DFT results

[DFT-PBE] orthorhombic Ho3Al10 (Immm, orthorhombic): modulus of rigidity (G) = 55.3 GPa, modulus of elasticity in tension = 134 GPa
[r²SCAN+rVV10] monoclinic Rb2Tl2Al3F13 (C2/m, monoclinic): modulus of rigidity (G) = 25 GPa, modulus of elasticity in tension = 64 GPa
[DFT-r2SCAN] rhombohedral LiCrTi2O6 (R3, rhombohedral): modulus of rigidity (G) = 97 GPa, modulus of elasticity in tension = 245 GPa
[DFT-r2SCAN] orthorhombic YCoC2 (Amm2, orthorhombic): modulus of rigidity (G) = 103 GPa, modulus of elasticity in tension = 258 GPa
[DFT-r2SCAN] monoclinic RhIrSb2 (P2_1/m, monoclinic), spin-restricted: modulus of rigidity (G) = 64 GPa, modulus of elasticity in tension = 167 GPa
[r²SCAN+rVV10] monoclinic ThGeF8 (Cm, monoclinic): modulus of rigidity (G) = 17 GPa, modulus of elasticity in tension = 44 GPa
[DFT-PBE] BaNdRu2O6 (P4/mmm): modulus of rigidity (G) = 74 GPa, modulus of elasticity in tension = 196 GPa
[DFT-r2SCAN] orthorhombic NiPdPtGe (Fmmm, orthorhombic): modulus of rigidity (G) = 62.1 GPa, modulus of elasticity in tension = 169 GPa
[r²SCAN+rVV10] MgGeO2(OH)2 (Fdd2): modulus of rigidity (G) = 116 GPa, modulus of elasticity in tension = 283 GPa
[r²SCAN+rVV10] tetragonal Rb3PdF5 (P4/mbm, tetragonal): modulus of rigidity (G) = 11 GPa, modulus of elasticity in tension = 30 GPa
[r²SCAN+rVV10] cubic Sr2Ge (distrontium germanide) (Fm-3m, cubic): modulus of rigidity (G) = 20 GPa, modulus of elasticity in tension = 49 GPa
[DFT-r2SCAN] ScCuC (F-43m): modulus of rigidity (G) = 70 GPa, modulus of elasticity in tension = 183 GPa
[DFT-r2SCAN] monoclinic Lu2HfO5 (Cc, monoclinic): modulus of rigidity (G) = 70 GPa, modulus of elasticity in tension = 185 GPa
[DFT-r2SCAN] monoclinic cobalt monogermanide: modulus of rigidity (G) = 95.7 GPa, modulus of elasticity in tension = 241 GPa
[DFT-r2SCAN] LaGdPdTe3 (Cmcm): modulus of rigidity (G) = 18 GPa, modulus of elasticity in tension = 48 GPa
[r²SCAN+rVV10] monoclinic K2PaF7 (potassium heptafluoroprotactinate(V)) (C2/c, monoclinic): modulus of rigidity (G) = 16 GPa, modulus of elasticity in tension = 44 GPa
[r²SCAN+rVV10] monoclinic Ra3BaGe2 (P2_1/m, monoclinic): modulus of rigidity (G) = 12 GPa, modulus of elasticity in tension = 31 GPa
[DFT-r2SCAN] trigonal MnNiAs2 (P-3m1, trigonal): modulus of rigidity (G) = 50 GPa, modulus of elasticity in tension = 126 GPa
[DFT-r2SCAN] Ir2P (Fm-3m): modulus of rigidity (G) = 103 GPa, modulus of elasticity in tension = 278 GPa
[DFT-r2SCAN] monoclinic LiWS2 (P2_1/m, monoclinic): modulus of rigidity (G) = 56.6 GPa, modulus of elasticity in tension = 140 GPa
[DFT-r2SCAN] hexagonal Gd2CI (P6_3/mmc, hexagonal): modulus of rigidity (G) = 44.8 GPa, modulus of elasticity in tension = 110 GPa
[DFT-r2SCAN] hexagonal Cd5Al3B4 (P-6m2, hexagonal): modulus of rigidity (G) = 35 GPa, modulus of elasticity in tension = 89 GPa
[DFT-r2SCAN] tetragonal Li2BaTa2O7 (I4/mmm, tetragonal): modulus of rigidity (G) = 84 GPa, modulus of elasticity in tension = 204 GPa
[DFT-r2SCAN] tetragonal TiNi2Si2 (I4/mmm, tetragonal), spin-restricted: modulus of rigidity (G) = 69 GPa, modulus of elasticity in tension = 183 GPa
[DFT-r2SCAN] cubic LuRh3C (Pm-3m, cubic): modulus of rigidity (G) = 90.5 GPa, modulus of elasticity in tension = 239 GPa
[DFT-r2SCAN] hexagonal La3Cu2Br2 (P-6m2, hexagonal): modulus of rigidity (G) = 14 GPa, modulus of elasticity in tension = 38 GPa
[DFT-PBE] rhombohedral La2OS (R-3m, rhombohedral): modulus of rigidity (G) = 50.9 GPa, modulus of elasticity in tension = 130 GPa
[DFT-r2SCAN] WReB (C2/m): modulus of rigidity (G) = 156 GPa, modulus of elasticity in tension = 408 GPa
[DFT-PBE] hexagonal TaReB (P-62m, hexagonal), spin-restricted: modulus of rigidity (G) = 188 GPa, modulus of elasticity in tension = 470 GPa
[DFT-PBE] AlB2-type tantalum diboride: modulus of rigidity (G) = 195.8 GPa, modulus of elasticity in tension = 484 GPa; vs lab value: shear modulus = 228 GPa (powder), Young's modulus = 550 GPa
[r²SCAN+rVV10] HgCl2 (Pnma): modulus of rigidity (G) = 5 GPa, modulus of elasticity in tension = 14 GPa
[DFT-PBE] tetragonal PrSiB3 (I-4m2, tetragonal): modulus of rigidity (G) = 84 GPa, modulus of elasticity in tension = 209 GPa